formula & symmetry & system & measured & method & computed minimum vertical band gap [eV] \\
\hline
orthorhombic Mg$_4$O$_5$Zn(001) slab & Immm, no. 71 & 14.9 Å thick & - & RPBE & 2.011 \\
Bi2Sb2Te5Se & Cm & (010) surface, 8.6 Å film & - & GGA-PBE & 1.051 \\
rhombohedral As$_5$Ga$_4$In & R3m, no. 160 & - & Ga0.8In0.2As (alloy, F-43m): band gap 1.13 eV (film, 300 K, direct, epitaxial single crystal on (100) GaAs, n = 1e17 to 1e18 cm-3, electroreflectance) & HSEsol & 0.757 \\
trigonal Al$_4$As$_2$PSb(11$\bar{2}$0) slab & P3m1, no. 156 & 4.1 Å thick & - & r2SCAN meta-GGA & 2.317 \\
monoclinic magnesium metasilicate (MgSiO$_3$) & C2/m, no. 12 & (100) surface plane, 15.5 Å thick & bulk MgSiO3 (enstatite, Pbca): band gap 8.8 eV (300 K, normal-incidence specular reflectance) & HSE06@PBE & 5.127 \\
rhombohedral Pb$_2$SeTe & R$\bar{3}$m, no. 166 & - & PbSe0.5Te0.5 (alloy, Fm-3m): band gap 0.3 eV (300 K, optical gap) & GGA-PBE & 0.481 \\
WZ aluminum arsenide(10$\bar{1}$0) slab & - & 13.8 Å thick & bulk AlAs (zinc blende, F-43m): smallest direct gap 3.03 eV (300 K) & HSE06 hybrid DFT & 2.373 \\
α-tin monoxide & P4/nmm, no. 129 & sheet, 5-layer slab & bulk SnO (P4/nmm): smallest direct gap 2.27 eV & rev-vdW-DF2 & 1.762 \\
monoclinic HgMg$_3$O$_6$Zn$_2$(100) slab & C2, no. 5 & 14.7 Å thick & - & PBE+U+D3(BJ) & 1.405 \\
rhombohedral Bi$_2$GeTe$_4$ & R$\bar{3}$m, no. 166 & sheet, 2-layer slab & bulk Bi2GeTe4 (trigonal, R-3m): band gap 0.19 eV & r²SCAN+rVV10 & 0.986 \\
trigonal AsIn$_3$P$_2$(11$\bar{2}$0) slab & P3m1, no. 156 & 8.4 Å thick & - & HSE06@PBE & 1.744 \\
fluorite cadmium fluoride(111) slab & Fm$\bar{3}$m, no. 225 & 19.0 Å thick & bulk CdF2 (Fm-3m): smallest direct gap 8.4 eV & HSE06@PBE & 5.283 \\